First-principles data

At the HSE06 level, Sc2SSe2 (Immm) (+1.5% (001) biaxial strain) shows a calculated band gap of 1.41 eV.
According to r²SCAN+rVV10, Sn2VS2Se4 (P3m1) (at the lattice parameters of TaSn2S2Se4) has a net magnetic moment of 0.11 μB per atom.
According to r²SCAN, lanthanum fluoride selenide (R-3m) (at the lattice parameters of LaSF) has a calculated smallest direct gap of 3.124 eV. In the lab, unstrained LaSeF (P4/nmm) shows a band gap of 2.3 eV (powder, diffuse reflectance).
At the r²SCAN+SOC level, AlCuMo (P4/nmm) shows a calculated band gap of 0.00 eV.
At the PBEsol+DMFT level, VTe2 (P-3m1) shows a largest lasting moment of a d shell in the paramagnet of 1.224 μB, a largest instantaneous moment of a d shell of 2.203 μB and a mass enhancement of the quasiparticles of 2.214.
At the r²SCAN level, AuCuZnAl (P4mm) shows a formation energy of -0.21 eV per atom.
At the GW (G0W0@PBE) level, TiCsO6Br (P312) shows a calculated smallest direct gap of 3.108 eV.
At the PBEsol level, Bi2AlGa (I-42d) shows a formation energy of 0.08 eV per atom.
According to LDA, MgOBr (C2/m) has a formation energy of -1.85 eV per atom.
At the HSE06 level, Ti3AgN (P63/mmc) shows a density of states within about 0.2 eV of the Fermi level of 0.571 states/eV per atom.
At the PET-OMat-S (machine-learned potential) level, RuRhTa2 (P4/mmm) shows an elastic constant C44 of 59.52 GPa, a Poisson's ratio (Hill average) of 0.380, a longitudinal speed of sound in a polycrystal of 4.650 km/s, a transverse speed of sound in a polycrystal of 2.045 km/s and an elastic Debye temperature of 272.5 K.
At the HSE06 level, Ca3HfZr2N6 (C2/m) shows a formation energy of -1.62 eV per atom.
According to r²SCANh, AlInB2P4 (Pmm2) (P = 5 GPa) has a calculated smallest direct gap of 1.106 eV.
According to MACE-MPA-0 (machine-learned potential), NiPt2Ru3 (P4/mmm) (+1.5% biaxial strain in (100), no Poisson relaxation) has an energy relative to the unstrained cell of 12.30 meV/atom and a mean in-plane stress, positive in tension of 8.926 GPa.
According to LDA, Ba4SeS2Te (Pmmm) has a calculated band gap of 1.65 eV.
According to PBEsol, HfSiC2 (P63mc) has a mean electron effective mass of 0.31 electron masses.